With MACE-MPA-0+D3(BJ) (machine-learned potential), we obtain for Na2Te (space group P63/mmc) (at 0.5 GPa) an elastic modulus C44 of 18.32 GPa, a Poisson's ratio (Voigt–Reuss–Hill average) of 0.302, an isotropic aggregate VP of 3.596 km s⁻¹, an isotropic aggregate VS of 1.915 km s⁻¹ and an elastic-constant Debye temperature TD of 216.5 K.
With PBE+D3(BJ), we obtain for monoclinic WMoS3Se (space group Cm) (biaxially strained by -3% in the (100) plane, cell otherwise fixed) a hole eff. mass (directional harmonic avg.) of 0.906 m_0, an energy relative to the unstrained structure of 30.61 meV atom⁻¹ and an average in-plane normal stress (+ tensile, − compressive) of -9.508 GPa.
With RPBE, we obtain for orthorhombic BaPbZr2O6 (space group Pmm2) (remark: doubtful: it includes the strain energy of another functional's geometry) a formation energy from the elements of -2.7 eV/atom.
With PBEsol, we obtain for trigonal PbGe2Te3 (space group P-3m1) (biaxially strained by +1% in the (0001) plane, cell otherwise fixed) an energy relative to the unstrained structure of 1.992 meV atom⁻¹ and an average in-plane normal stress (+ tensile, − compressive) of 1.128 GPa.
Calculations on GaAlSb2 (space group R3m) (-1% biaxial strain in the (0001) plane) with LDA yield a computed electronic band gap of 0.5 eV.
Calculations on tetragonal Ti2V2GeSi (space group P4mm) with PBE yield a formation energy from the elements of -0.6 eV/atom.
Calculations on cubic LiMgAuSn (space group F-43m) with r2SCAN yield a near-Fermi-level density of states (DOS, window half-width ≈ 0.2 eV) of 0.147 states/eV per atom.
With LAK, we obtain for hexagonal Ru3Ga (space group P63/mmc) (remark: doubtful: the average over energy may be far from the value at the Fermi level itself, and can even change the other way) a near-Fermi-level density of states (DOS, window half-width ≈ 0.2 eV) of 0.735 states/eV per atom.
With PBEsol, we obtain for monoclinic ordered Zr0.5Ti0.5O2 (space group P2/c) ((010) plane strained biaxially by -1%) a unit-cell parameter a of 5.422 Å, a length of lattice vector b of 5.560 Å, a c of 5.703 Å, a volumetric mass density of 4.436 g/cm^3, a mean nearest-neighbour distance of 1.946 Å and a minimum first-shell distance around Zr of 2.043 Å. Measurements on unstrained Zr0.5Ti0.5O2 (orthorhombic, Pbcn) find a density of 5.15 g/cm³ (theoretical density from unit cell).
Calculations on rhombohedral ordered Al0.5Ga0.5F3 (space group R-3) ((0001) plane strained biaxially by +2.25%) with PBE (remark: without LO-TO splitting) yield a highest Γ-point phonon frequency of 656 cm⁻¹.
With PBE, we obtain for tetragonal In3GaAs2Sb2 (space group P-4m2) ((001) plane strained biaxially by +0.75%) a volume per atom of 32 Å^3/atom.
With PBEsol, we obtain for monoclinic NiCu3 (space group C2/m) ((001) plane strained biaxially by +0.75%) a near-Fermi-level density of states (DOS, window half-width ≈ 0.2 eV) of 0.518 states/eV per atom, an energy relative to the unstrained structure of 0.705 meV atom⁻¹ and an average in-plane normal stress (+ tensile, − compressive) of 1.527 GPa.
Calculations on tetragonal Ba2PbSnO6 (space group P4/mmm) (uniaxially strained by +1.5% along [100], zero transverse strain) with PBE (remark: doubtful) yield a near-Fermi-level density of states (DOS, window half-width ≈ 0.2 eV) of 0.069 states/eV per atom.
With PET-OMat-S (machine-learned potential), we obtain for trigonal WSiC2 (space group P3m1) (biaxially strained by +2.25% in the (0001) plane, cell otherwise fixed) a frequency of the lowest Γ-point optical mode (negative values denote imaginary frequencies) of 139.8 cm⁻¹.
Calculations on tetragonal Hf2ZrTiO8 (space group P-4m2) (biaxially strained by +2.4% in the (001) plane, cell otherwise fixed) with revPBE yield a computed electronic band gap of 2.2 eV.
With PET-MAD-S 1.6+D3(BJ) (machine-learned potential), we obtain for indium monophosphide (uniaxial [111] strain of -2%) (remark: without LO-TO splitting) a highest Γ-point phonon frequency of 303 cm⁻¹. Experimentally, unstrained InP (zinc blende, F-43m) has a highest zone-centre phonon of 302 cm⁻¹ (confocal micro-Raman).
Calculations on monoclinic MgPb2ZnTe4 (space group Pm) (under 3 GPa pressure) with PBEsol yield a computed electronic band gap of 0.0 eV.
Calculations on Fe7Co4Ni3 (space group P4/mmm) (-0.75% uniaxial strain along [001]) with EAM (force field) yield a volume per atom of 11 Å^3/atom.
With MACE-MPA-0 (machine-learned potential), we obtain for monoclinic Gd2GaAlO6 (space group C2/m) a formation energy from the elements of -3.0 eV/atom.
Calculations on KRbH2 (space group P4/mmm) with PBE yield an elastic-constant Debye temperature TD of 216.9 K.
Calculations on hexagonal Na6CSe (space group P-6m2) with MACE-MPA-0 (machine-learned potential) (remark: without LO-TO splitting) yield a highest Γ-point phonon frequency of 313 cm⁻¹.
Calculations on trigonal W2MoTaN4 (space group P3m1) (uniaxial [1-100] strain of -1.2%) with SevenNet-l3i5 (machine-learned potential) yield an energy relative to the unstrained structure of 1.372 meV atom⁻¹ and a uniaxial tensile stress (negative in compression) of -3.492 GPa.
With MACE-MPA-0 (machine-learned potential), we obtain for monoclinic In3PAsSb (space group Cm) ((001) plane strained biaxially by -1.2%) an energy relative to the unstrained structure of 1.851 meV atom⁻¹ and an average in-plane normal stress (+ tensile, − compressive) of -0.814 GPa.
Calculations on rhombohedral La4Zr3O12 (space group R-3) ((0001) plane strained biaxially by -0.5%) with PBEsol yield a unit-cell parameter a of 5.776 Å, a c of 26.53 Å, a volumetric mass density of 6.638 g/cm^3, a mean nearest-neighbour distance of 2.134 Å, a minimum first-shell distance around Zr of 2.043 Å and a maximum distance from Zr to its first-shell neighbors of 2.156 Å.
Calculations on tetragonal ordered Mg0.5Zn0.5O (space group P4/mmm) ((100) plane strained biaxially by -2.25%) with revPBE+D3(BJ) yield an energy relative to the unstrained structure of 10.81 meV atom⁻¹ and an average in-plane normal stress (+ tensile, − compressive) of -8.319 GPa.
With MACE-MPA-0 (machine-learned potential), we obtain for monoclinic Zr2VN3 (space group C2/m) a volume per atom of 11 Å^3/atom.
Calculations on Sr2GaTaN4 (space group P4mm) with PBEsol yield a volumetric mass density of 6.705 g/cm^3, a mean nearest-neighbour distance of 2.082 Å, a unit-cell parameter a of 3.894 Å, a c of 7.872 Å and a mean distance between the Ta site and its first-shell neighbors of 1.882 Å.
With PBE, we obtain for orthorhombic LaInO3 (space group Pnma) (-0.75% uniaxial strain along [010]) a volume per atom of 14 Å^3/atom. When unstrained LaInO3 (Pnma) is measured, the volume is 13.97 Å³/atom (295 K, diffraction).
With PBEsol, we obtain for ZrCuPb2 (space group P4/nmm) (remark: without LO-TO splitting) a highest Γ-point phonon frequency of 165 cm⁻¹.
Calculations on LiNiPtO4 (space group Pmc21) with PBE+U yield a largest local magnetic moment (spin contribution) of 1.690 μB.
With PBE, we obtain for Mg4SeTe3 (space group P3m1) (+0.5% biaxial strain in the (0001) plane) (remark: without LO-TO splitting) a highest Γ-point phonon frequency of 292 cm⁻¹.
Calculations on NaGaS2 (space group P-6m2) with PBE+D3(BJ) (remark: doubtful) yield a volume per atom of 24 Å^3/atom.